PET-MAD-S 1.6 (machine-learned potential) predicts that A-type Y2O3 (space group P-3m1) has an atomic volume of 13.6 A^3/atom. Experiment gives Y2O3 (Ia-3) a volume of 14.81 Å³/atom (diffraction).

MACE-MPA-0 (machine-learned potential) gives ordered Sr0.5Ba0.5ZrO3 (space group P4/mmm) an atomic volume of 15.1 A^3/atom.

DFT (PBEsol) predicts that Co2NiIrAl4 (space group P4/mmm) (2 + 2 superlattice) has an atomic volume of 12.0 A^3/atom.

DFT (PBE) predicts that HfZrNbNiSi4 (space group Pm) (1 + 1 superlattice) has an atomic volume of 15.8 A^3/atom.